DFT results

B$_{5}$AsSb$_{4}$ (R3m)
functional: WC
volume: 17 Å3/atom

Ba$_{2}$SrZr$_{3}$O$_{9}$ (Pmm2)
functional: r²SCAN
volume: 15 Å3/atom

Zn7SSe6 (Imm2)
functional: Stillinger-Weber (force field)
volume: 22 Å3/atom

ordered Co$_{2}$Ge$_{0.5}$Si$_{0.5}$ (P$\bar{6}$m2)
functional: GGA-PBEsol
volume: 11 Å3/atom

Te$_{2}$MoO$_{9}$ (Cmmm)
functional: PET-OMat-S (machine-learned potential)
volume: 15 Å3/atom

Hf3NbN4 (P-1), C2/m order with 42% unlike pairs
functional: GGA-PBE
volume: 11 Å3/atom

Hf2GeSiO8 (I-4m2)
functional: LAK
volume: 11 Å3/atom

CaZrNi$_{4}$Ge$_{4}$ (C2/m), +0.5% biaxial strain in the (100) plane
functional: PET-OMat-S (machine-learned potential)
volume: 16 Å3/atom

thortveitite-type Mn2P2O7 (C2/m), +1% biaxial strain in the (100) plane
functional: AM05
volume: 12 Å3/atom
measured: unstrained Mn2P2O7 (C2/m): volume = 11.45 Å³/atom (diffraction)

Nb$_{4}$CN$_{3}$ (P$\bar{3}$m1), +0.5% uniaxial strain along [0001]
functional: GGA-PBEsol
volume: 11 Å3/atom

ordered Sn$_{0.4375}$Ge$_{0.1875}$Si$_{0.375}$ (Pm)
functional: r²SCAN
volume: 27 Å3/atom

TiMo (R-3m), at 3 GPa
functional: SevenNet-0 (machine-learned potential)
remark: doubtful: it relaxed to a cell whose proportions differ from the given one's by over 8%
volume: 16 Å3/atom